Computed values

compound & symmetry & system & method & average volume per atom [Å3/atom] & observed \\
\hline
monoclinic Dy$_{2}$ScAlO$_{6}$ & P2$_{1}$/c & - & r²SCAN & 11.2 & - \\
trigonal Al$_{2}$O$_{3}$ & P$\bar{3}$m1 & non-spin-polarized & r²SCAN+rVV10 & 10.2 & Al2O3 (R-3c): volume 8.47 Å³/atom (300 K, diffraction) \\
monoclinic Li$_{3}$LuO$_{3}$ & P2$_{1}$/m & - & r²SCAN & 10.1 & - \\
triclinic Ti$_{16}$Ge$_{8}$O$_{47}$Te & P1 & - & HSE & 19.4 & - \\
rhombohedral LiAlCr$_{3}$VO$_{8}$ & R3m & - & r²SCAN+U & 9.9 & - \\
hexagonal Ba$_{4}$Mo$_{14}$N$_{21}$ & P$\bar{6}$ & - & r²SCAN & 12.3 & - \\
trigonal Li$_{9}$Pt$_{2}$Ir$_{8}$Te$_{20}$ & P$\bar{3}$m1 & - & r²SCAN+rVV10 & 21.9 & - \\
Ca3AuN & Pm-3m & - & GGA-PBEsol & 21.7 & volume 22.42 Å³/atom (diffraction) \\
tetragonal CsTlMgSnO$_{4}$ & P4/nmm & - & HSE & 17.2 & - \\
NaLi2Mg6Ga3Te12 & Pmn21 & - & r²SCAN+rVV10 & 32.3 & - \\
CaPm30PtN30 & R-3 & - & r²SCAN & 16.8 & - \\
Ti2VCrBC3 & Cmcm & - & r²SCAN & 9.4 & - \\